Computed values

monoclinic GaInAl2Se2S2 (space group #8)
functional: HSE06+D3
volume per atom: 25.6 A^3/atom

orthorhombic MgCaS2 (space group #59)
functional: hybrid DFT (HSE06)
calculated band gap: 2.99 eV

cubic Zn2NiCo(110) surface (space group #225), 4.0 Å slab
functional: rVV10+SOC
DOS within ~0.2 eV of E_F: 1.151 states/eV per atom
largest local spin magnetic moment μ_spin: 1.011 μB
max. abs. orbital moment on a single atom: 0.083 μB

Ga2AlP2As (space group Pmm2)
functional: evGW0@PBEsol
calculated widest gap in the density of states around E_F: 1.739 eV
calculated occupied-unoccupied gap: 1.739 eV

tetragonal SnPd5Se (space group #123)
functional: rev-vdW-DF2
DOS within ~0.4 eV of E_F: 0.584 states/eV per atom

MgRh2Zn2 (space group P4/mbm)
functional: MS-PBEl
remark: doubtful: it includes the strain energy of another functional's geometry
E_f: -0.37 eV per atom

rhombohedral CrTi3N4 (space group #166)
functional: DFT (PBEsol)
E_f: -1.58 eV per atom

monoclinic MgAsTe2Br (space group #12)
functional: AM05
conduction-band effective mass: 0.23 mₑ

rhombohedral PtBa2 (space group #166)
functional: DFT (r2SCAN)
calculated band gap: 0.00 eV

YScTa2N4O2 (space group Cm)
functional: r2SCANh
calculated band gap: 2.01 eV

ScRhAu2 (space group I4/mmm)
functional: hybrid DFT (HSE06)
remark: doubtful: it includes the strain energy of another functional's geometry
E_f: -0.73 eV per atom

orthorhombic ordered Rb0.5Li0.5Br (space group #71)
functional: DFT (r2SCAN)
volume per atom: 31.6 A^3/atom
experimental value: Rb0.5Li0.5Br (Cmcm): volume = 31.56 Å³/atom (diffraction)

orthorhombic SnZrS3Se (space group #44), tin-site lead (Pb_Sn), 1 in every 4 substituted
functional: MACE-MPA-0 (machine-learned potential)
substitution energy E_sub: 1.09 eV

rhombohedral ordered In0.75Ga0.25Se (space group #160)
functional: HISS
calculated widest gap in the density of states around E_F: 1.004 eV
calculated occupied-unoccupied gap: 1.004 eV

BaSr2Ag6 (space group P6/mmm)
functional: hybrid DFT (HSE06)
DOS within ~0.4 eV of E_F: 0.351 states/eV per atom

haydeeite (MgH6Cu3O6Cl2), neutral magnesium-on-copper antisite defect (Mg_Cu), 36-atom cell, μ_i = μ_i(pure element)
functional: hybrid DFT (HSE06)
remark: doubtful: it includes the strain energy of another functional's geometry
energy of formation: -4.08 eV

monoclinic SnHf2S5Se (space group #8), two-dimensional structure, 2-layer-thick film
functional: r2SCAN+D3(BJ)
remark: doubtful
E_vac − E_CBM: 5.55 eV

trigonal CuNi2Co7 (space group #156)
functional: DFT (LDA)
DOS within ~0.4 eV of E_F: 1.101 states/eV per atom
spin polarization near the Fermi level: -35.51 %
largest local spin magnetic moment μ_spin: 1.495 μB

hexagonal AlV3Nb2(10-10) surface (space group #194), 12.7 Å slab
functional: hybrid DFT (HSE06)
DOS within ~0.2 eV of E_F: 0.778 states/eV per atom

Ta2Mo3 (space group R-3m), (0001) surface, 13.9 Å film
functional: DFT (r2SCAN)
avg. NN distance r_NN: 2.677 Å
distance between the top and bottom atomic planes of the slab: 12.58 Å
closest atom–atom distance: 2.534 Å

tetragonal Ga2CuAsS2 (space group #119), gallium-site germanium (Ge_Ga), 1 in every 10 substituted
functional: hybrid DFT (HSE06)
calculated occupied-unoccupied gap: 0.000 eV

tetragonal BiSn2Pt9 (space group #123), neutral bismuth-on-platinum antisite defect (Bi_Pt) (site 4 of 4), 24-atom cell, μ_i = μ_i(pure element)
functional: PET-OMat-S (machine-learned potential)
energy of formation: 1.67 eV

HfZrTi2S8, Sn substituting for Ti in a sheet, 1 in 6
functional: DFT (r2SCAN)
unit-cell edge length a: 3.582 Å
lattice constant b: 12.38 Å
thickness between the outermost atoms: 3.010 Å
average bond length at the dopant site (6 nearest neighbors): 2.567 Å
per-atom area change ΔA/A_0: 1.234 %

GaAlNP (space group Pmc21), S substituting for N, 1 in 8
functional: DFT (r2SCAN)
remark: doubtful
substitution energy E_sub: 0.55 eV

rhombohedral Sn7Ge2Si5 (space group #160)
functional: hybrid DFT (HSE06)
DOS within ~0.4 eV of E_F: 0.041 states/eV per atom

orthorhombic CdAg2SiSe2Te2(110) surface (space group #42), 15.1 Å slab
functional: hybrid DFT (HSE06)
avg. NN distance r_NN: 2.477 Å
distance between the top and bottom atomic planes of the slab: 16.02 Å
closest atom–atom distance: 2.226 Å

Mg3Y3RhCuZn (space group P3), La substituting for Y, 1 in 9
functional: BEEF-vdW
remark: doubtful: it includes the strain energy of another functional's geometry
substitution energy E_sub: 0.12 eV

hexagonal Pt2Ca (space group #194)
functional: DFT (r2SCAN)
volume per atom: 18.7 A^3/atom

tetragonal Ir (iridium) (space group #139), niobium at a substitutional site (Nb_Ir), 1 in every 36 substituted
functional: DFT (LDA)
DOS within ~0.4 eV of E_F: 0.935 states/eV per atom

AsP3, sheet
functional: r2SCAN+rVV10
remark: doubtful
E_vac − E_CBM: 3.98 eV

rhombohedral Sn2Mg (space group #155), neutral tin-on-magnesium antisite defect (Sn_Mg), 24-atom cell, Sn-rich growth conditions
functional: DFT (r2SCAN)
remark: doubtful: it includes the strain energy of another functional's geometry
energy of formation: 0.60 eV

orthorhombic GeSi8C (space group #44), neutral silicon vacancy (V_Si) (site 2 of 8), 50-atom cell, μ_i = μ_i(pure element)
functional: DFT (r2SCAN)
energy of formation: 2.02 eV